Computed values

CsInCl₂ (Cmcm, No. 63)
functional: PET-OMat-S (machine-learned potential)
heat of formation: -1.5 eV atom⁻¹

Pb₂RuSnO₆ (P4/mmm, No. 123)
functional: DFT (PBE)
heat of formation: -1.1 eV atom⁻¹

ordered Mg₀.₅Zn₀.₅O (R3̄m, No. 166)
functional: SevenNet-l3i5 (machine-learned potential)
energy per atom referenced to the C2/m atomic arrangement: 2.275 meV per atom

MoSTe (R3m, No. 160)
functional: PBE0@PBE
calculated lowest direct band-gap energy E_dir: 2.693 eV

ordered Sn₀.₂₅Ge₀.₆₂₅Si₀.₁₂₅ (I4̄2m, No. 121), +2% biaxial strain in the (001) plane, other dimensions held
functional: DFT (PBEsol)
calculated E_gap: 0.0 eV

HfMo₂N₃ (P6₃/mmc, No. 194), +3% biaxial strain in the (11-20) plane
functional: r2SCAN+rVV10
density of electronic states g(E) within roughly 0.4 eV on either side of the Fermi level: 0.349 states/eV per atom

ordered Ga₀.₂₅Al₀.₇₅Sb₀.₅As₀.₅ (Pm, No. 6), +2% uniaxial strain along [010], other dimensions held
functional: r2SCAN meta-GGA
E_strained − E_unstrained: 3.630 meV per atom
uniaxial normal stress (compression negative): 2.226 GPa

PbCl₂ (lead(II) chloride), 2D sheet
functional: DFT (PBEsol)
average in-plane Young's modulus of the sheet: 15.50 N/m

LaRu₂Ge₂ (I4/mmm, No. 139), -1% biaxial strain in the (110) plane
functional: DFT (PBE)
density of electronic states g(E) within roughly 0.2 eV on either side of the Fermi level: 0.459 states/eV per atom
E_strained − E_unstrained: 2.771 meV per atom
average in-plane stress (tensile positive): -2.367 GPa

HfZr₂S₆, 2D sheet
functional: DFT-LDA
ionization potential: 6.5 eV

TaVMo (P3m1, No. 156)
functional: MACE-MPA-0 (machine-learned potential)
mean atomic volume: 16 A^3/atom

InAl₅N₆ (P3m1, No. 156), on the lattice of InGa5N6
functional: DFT (PBEsol)
calculated E_gap: 1.2 eV

2H-tungsten diselenide, at 2 GPa
functional: PBE+D3(BJ)
a: 3.258 Å
length of lattice vector c: 12.52 Å
density: 9.864 g/cm3
average nearest-neighbor distance: 2.526 Å
minimum first-shell distance around Se: 2.526 Å
d_max from Se to its first coordination shell: 2.526 Å
experimental value: WSe2 (2H hexagonal, P63/mmc) at ambient pressure: a = 3.282, c = 12.96 Å (quoted from earlier work); WSe2 (hexagonal, P63/mmc) at ambient pressure: density 9 g/cm³

MgP₂H₈ (P3̄m1, No. 164)
functional: DFT (PBEsol)
density of electronic states g(E) within roughly 0.4 eV on either side of the Fermi level: 0.268 states/eV per atom

Mg4GeSiO8 (F-43m)
functional: SCAN
mean atomic volume: 10 A^3/atom

Pt (platinum)
functional: BLYP
elastic stiffness c44: 41.61 GPa
Voigt-Reuss-Hill Poisson ratio ν_VRH: 0.422
longitudinal wave velocity of the polycrystalline aggregate: 3.488 km/s
polycrystalline transverse sound velocity: 1.280 km/s
Debye temperature from elastic wave velocities: 169.4 K
experimental value: C44 76.5 GPa (single crystal, 300 K), Poisson's ratio 0.39, longitudinal speed of sound 4.08 km/s (polycrystal), transverse speed of sound 1730 m/s, or 1.73 km/s (293 K), Debye temperature 235 K (from the heat capacity)